DFT results

DFT-HSE06 predicts that neutral V_Se in orthorhombic Zn7S5Se2 [Imm2, No. 44] (28-site supercell) has a calculated max. energy gap near E_F of 2.436 eV and a calculated energy separation between the highest filled and lowest empty states of 2.436 eV.
DFT-HSE06 predicts that a vanadium substitutional on Mg in chalcopyrite MgGeAs2 (1/10 substitution) (remark: doubtful) has a calculated max. energy gap near E_F of 0.995 eV.
DFT-HSE06 gives neutral O_i in monoclinic Sr2GdRuO6 [P2_1/c, No. 14] (40-site supercell) (remark: not the ground state) a calculated max. energy gap near E_F of 2.148 eV, a calculated energy separation between the highest filled and lowest empty states of 2.148 eV, a net spin magnetisation per cell of 40 μ_B and a largest atomic spin magnetic moment of 6.912 μ_B.
BEEF-vdW gives P_Se (next to 3 Cu and 1 Ta) in tetragonal ordered Cu3Ta0.5Nb0.5Se4 [I-4m2, No. 119] (1/16 substitution) a calculated max. energy gap near E_F of 1.297 eV and a calculated energy separation between the highest filled and lowest empty states of 0.000 eV.
HISS gives I substituting for Se in a sheet of VSe2 (4.17% I) (remark: doubtful) a calculated max. energy gap near E_F of 0.865 eV and a calculated energy separation between the highest filled and lowest empty states of 0.865 eV.
DFT-HSE06 gives cubic Ba2ScRuO6 [Fm-3m, No. 225] (remark: not the ground state) a calculated max. energy gap near E_F of 1.889 eV, a calculated energy separation between the highest filled and lowest empty states of 1.889 eV and a largest atomic spin magnetic moment of 2.112 μ_B. Experimentally, it has an ordered moment of 2.04 μB (for Ru, 3 K, neutron powder diffraction).
HSE06@PBE predicts that orthorhombic ordered Sn0.25Ge0.75O2 [Cmmm, No. 65] has a calculated max. energy gap near E_F of 3.109 eV and a calculated energy separation between the highest filled and lowest empty states of 3.109 eV.
DFT-HSE06 predicts that neutral Ge_Si in rhombohedral ordered Sn0.5GeSi1.5N4 [R3m, No. 160] (28-site supercell) has a calculated max. energy gap near E_F of 3.815 eV and a calculated energy separation between the highest filled and lowest empty states of 3.815 eV.
AM05 gives M-type LuTaO4 [C2/c] a calculated max. energy gap near E_F of 3.992 eV and a calculated energy separation between the highest filled and lowest empty states of 3.992 eV.
B3LYP predicts that neutral V_I (next to 2 I and 1 Sr) in triclinic SrI4 [P-1, No. 2] (30-site supercell) has a calculated max. energy gap near E_F of 2.095 eV, a net spin magnetisation per cell of 1 μ_B and a largest atomic spin magnetic moment of 0.375 μ_B.
DD-RSH-CAM gives Co_Ca in ilmenite-type CaSnO3 (1/8 substitution) a calculated max. energy gap near E_F of 6.163 eV, a calculated energy separation between the highest filled and lowest empty states of 6.163 eV, a net spin magnetisation per cell of 3 μ_B and a largest atomic spin magnetic moment of 2.805 μ_B. In experiments on undoped CaSnO3 (R-3), the band gap is 4.4 eV (powder, optical absorption).
DFT-PBEsol gives Ga substituting for Zn in Cu2ZnSiS4 [Pmn21] (1 in 4) (remark: doubtful: the moment doesn't fit the electron count, so bands are partly filled on this k-mesh) a calculated max. energy gap near E_F of 0.636 eV and a calculated energy separation between the highest filled and lowest empty states of 0.000 eV. When undoped Cu2ZnSiS4 (orthorhombic, wurtzite-derived, Pmn21) is measured, the band gap is 3.04 eV.
DFT-HSE06 gives a neutral W-on-Mo antisite (site 2 of 2) in WMo3Se8 [Imm2] (24-atom cell) a calculated max. energy gap near E_F of 1.429 eV and a calculated energy separation between the highest filled and lowest empty states of 1.429 eV.
DD-RSH-CAM gives Ga_B in hexagonal NaBC [P-6m2, No. 187] (1/12 substitution) (remark: doubtful: the step to a band edge, which was taken from another method's bands, may not hold here) a calculated max. energy gap near E_F of 1.148 eV and a calculated energy separation between the highest filled and lowest empty states of 1.148 eV.
SCAN predicts that monoclinic RbSc5Te8 [C2/m, No. 12] has a calculated max. energy gap near E_F of 0.660 eV and a calculated energy separation between the highest filled and lowest empty states of 0.660 eV.
DFT-HSE06 gives Te_Si (site 1 of 2) in orthorhombic SiO2 [P2_12_12_1, No. 19] (1/8 substitution) a calculated max. energy gap near E_F of 5.189 eV and a calculated energy separation between the highest filled and lowest empty states of 5.189 eV. When undoped SiO2 (phase not stated) is measured, the band gap is 9.0 eV (300 K).
vdW-DF2 gives Al_Cd (next to 1 Se and 3 Te) in orthorhombic ordered Cd0.75Zn0.25Se0.25Te0.75 [Pmm2, No. 25] (1/12 substitution) a calculated max. energy gap near E_F of 0.383 eV and a calculated energy separation between the highest filled and lowest empty states of 0.000 eV.
DFT-HSE06 gives Ge_O (site 4 of 5) in InVO4-I (1/16 substitution) a calculated max. energy gap near E_F of 2.475 eV, a calculated energy separation between the highest filled and lowest empty states of 2.475 eV and a net spin magnetisation per cell of 2 μ_B.
BLYP predicts that Pb substituting for Bi in LuBi2O4At [P4/mmm] (1 in 8) has a calculated max. energy gap near E_F of 0.875 eV and a calculated energy separation between the highest filled and lowest empty states of 0.000 eV.
B1WC predicts that Se substituting for O in 2H-CuAlO2 [P63/mmc] (1 in 16) has a calculated max. energy gap near E_F of 2.593 eV and a calculated energy separation between the highest filled and lowest empty states of 2.593 eV.
DFT-HSE06 gives neutral Te_i in orthorhombic Cd6SSe2Te3 [Pmm2, No. 25] (24-site supercell) a calculated max. energy gap near E_F of 1.261 eV and a calculated energy separation between the highest filled and lowest empty states of 1.261 eV.
DFT-PBEsol gives neutral Sr_i in rhombohedral Sr3Gd4O9 [R3, No. 146] (32-site supercell) a calculated max. energy gap near E_F of 2.225 eV and a calculated energy separation between the highest filled and lowest empty states of 0.000 eV.
HSE06+D3(BJ) gives Te substituting for S in GaS [R-3m] (1 in 26) a calculated max. energy gap near E_F of 2.434 eV and a calculated energy separation between the highest filled and lowest empty states of 2.434 eV. As measured, GaS (3-layer polytype, R-3m) has a band gap of 2.55 eV (film, room-temperature photoluminescence).
GW (G0W0 from HSE06) gives CuSiO3 [Pmma] (remark: not the ground state; doubtful) a calculated max. energy gap near E_F of 6.119 eV. Measurements on CuSiO3 (dehydrated dioptase, R-3) find a band gap of 3.52 eV (powder, 300 K, UV-VIS reflectance).
DFT-HSE06 predicts that a neutral Gd vacancy in GdBiO3 [Cm] (30-atom cell) has a calculated max. energy gap near E_F of 1.402 eV, a calculated energy separation between the highest filled and lowest empty states of 1.111 eV, a net spin magnetisation per cell of 36 μ_B and a largest atomic spin magnetic moment of 6.925 μ_B. Measurements on undoped GdBiO3 (fluorite-type cubic, Fm-3m) find a band gap of 2.25 eV (powder, UV-Vis diffuse reflectance).
DFT-r2SCAN gives In_Y in trigonal YF3 [P-3c1, No. 165] (1/6 substitution) a calculated max. energy gap near E_F of 5.805 eV and a calculated energy separation between the highest filled and lowest empty states of 5.805 eV.
DFT-HSE06 predicts that S substituting for O in Sr3CaIrO6 [R-3c] (1 in 24) has a calculated max. energy gap near E_F of 2.014 eV, a calculated energy separation between the highest filled and lowest empty states of 1.287 eV, a net spin magnetisation per cell of 4 μ_B and a largest atomic spin magnetic moment of 0.592 μ_B.
DFT-PBEsol predicts that neutral V_Na in rhombohedral NaHgF3 [R3c, No. 161] (40-site supercell) has a calculated max. energy gap near E_F of 1.308 eV and a calculated energy separation between the highest filled and lowest empty states of 0.000 eV.
DFT-HSE06 gives neutral V_Mg (site 3 of 3) in monoclinic SrMg3SnN4 [Cm, No. 8] (27-site supercell) (remark: doubtful) a calculated max. energy gap near E_F of 0.510 eV.
DFT-r2SCAN gives neutral V_Te (site 4 of 7) in rhombohedral CdZn6Te7 [R3m, No. 160] (42-site supercell) a calculated max. energy gap near E_F of 1.457 eV and a calculated energy separation between the highest filled and lowest empty states of 1.457 eV.
optPBE-vdW gives Mo_W in monoclinic CaWO4 [C2/c, No. 15] (1/4 substitution) a calculated max. energy gap near E_F of 3.566 eV and a calculated energy separation between the highest filled and lowest empty states of 3.566 eV.
DFT-HSE06 predicts that neutral V_Se (site 3 of 4) in monoclinic Cd5ZnSe4Te2 [Cm, No. 8] (36-site supercell) has a calculated max. energy gap near E_F of 1.721 eV and a calculated energy separation between the highest filled and lowest empty states of 1.721 eV.